DFT results

| formula | symmetry | case | experimental value | functional | remark | result |
|---|---|---|---|---|---|---|
| CuPt-type In$_{0.5}$Ga$_{0.5}$P | - | +0.75% biaxial strain in the (0001) plane | - | DFT (PBE) | - | unit cell dimension a 4.083 Å; unit cell dimension c 19.86 Å; mass density 4.282 g cm⁻³; mean NN distance 2.440 Å; shortest bond length from In to its first coordination sphere 2.535 Å; maximum first-shell bond length around indium 2.577 Å |
| AlBAs$_{2}$ | R3m | - | - | PBE0@PBE | - | computed band gap E$_{g}$ 1.70 eV |
| TiW$_{4}$ | C2/m | - | - | DFT (PBE) | - | density of electronic states g(E) within roughly 0.2 eV on either side of the Fermi level 0.636 states/eV per atom |
| MgZnSSe | P3m1 | +1.6% uniaxial strain along [0001] | - | PBEsol0 | - | computed minimum direct band gap 3.570 eV |
| InNbS4 | R-3m | at 20 GPa | - | DFT (PBE) | doubtful | density of electronic states g(E) within roughly 0.2 eV on either side of the Fermi level 0.331 states/eV per atom |
| KLaTi$_{2}$O$_{6}$ | P4/mmm | +1% biaxial strain in the (001) plane | - | DFT (LDA) | - | strain component in the direction normal to (001) -0.702 % |
| Cs2PtC2 | P-3m1 | - | volume = 28.71 Å³/atom (diffraction) | CHGNet 0.3.0 (machine-learned potential) | - | volume 31.1 Å³/atom |
| double perovskite Rb$_{2}$AgSbCl$_{6}$ | - | - | - | DFT (r2SCAN) | - | volume 29.9 Å³/atom |
| Ti$_{3}$AlC | Pm$\bar{3}$m | - | - | revPBE | - | lowest zone-center optical phonon frequency (negative if imaginary) 218.2 cm-1 |
| SnSi$_{2}$Ge$_{3}$ | Cc | +1.5% biaxial strain in the (001) plane, other dimensions held | - | r2SCAN+rVV10 | - | computed minimum direct band gap 0.461 eV |
| gamma-magnesium silver antimonide | - | +2.4% biaxial strain in the (001) plane, other dimensions held | - | DFT (PBEsol) | without LO-TO splitting | ω$_{max}$(Γ) 167 cm-1 |
| matlockite-type BaFCl | P4/nmm | - | volume = 23.25 Å³/atom (diffraction) | DFT (r2SCAN) | - | volume 23.3 Å³/atom |
| B2NAs | P-6m2 | - | - | GFN1-xTB (tight binding) | doubtful: it relaxed to a cell whose proportions differ from the given one's by over 8% | lowest zone-center optical phonon frequency (negative if imaginary) -427.7 cm-1 |
| AsF5 | I4/m | - | - | HSE06@PBE | - | computed band gap E$_{g}$ 6.05 eV |
| monoclinic silver(I,III) oxide | - | +1.6% biaxial strain in the (001) plane | - | DFT (PBE) | - | strain energy per atom 1.440 meV per atom; average in-plane stress (σ$_{xx}$ + σ$_{yy}$)/2 (tensile > 0) 1.175 GPa |
| ReO3-type tungsten(VI) oxide | - | -2% biaxial strain in the (110) plane | - | DFT (PBEsol) | - | lowest zone-center optical phonon frequency (negative if imaginary) -284.4 cm-1 |
| SnSiGe$_{2}$O$_{8}$ | P$\bar{1}$ | -0.5% biaxial strain in the (001) plane | - | MS2 | - | computed minimum direct band gap 2.290 eV |
| cubic perovskite AlBiO$_{3}$ | Pm$\bar{3}$m | at 10 GPa | - | DFT (PBE) | - | computed band gap E$_{g}$ 1.70 eV |
| Li$_{8}$Se$_{3}$O | Pm$\bar{3}$m | on the lattice of Li8S3O | - | RPBE | doubtful | directional harmonic mean hole mass ⟨1/m$_{h}$*⟩⁻¹ 0.843 m_e |
| VNbO$_{4}$ | I$\bar{4}$m2 | - | - | SCAN | doubtful: it includes the strain energy of another functional's geometry | relative energy E$_{rel}$ (reference: Pc structure) 37.48 meV per atom |
| Ge4SSeTe2 | - | sheet, +1.6% biaxial strain in its plane | - | vdW-DF-cx | - | EA 3.75 eV |
| ordered ZnSe$_{0.5}$Te$_{0.5}$ | P$\bar{4}$m2 | +0.5% biaxial strain in the (100) plane | - | RPBE | - | volume 27.6 Å³/atom |
| PtNiGeSi | P2$_{1}$/m | - | - | DFT (PBEsol) | - | mean distance d$_{avg}$ of the 10 nearest atoms from the Ni site 2.596 Å |
| InGaN2 | P-4m2 | +2% uniaxial strain along [100] | - | PBE+D3(BJ) | - | volume 13.8 Å³/atom |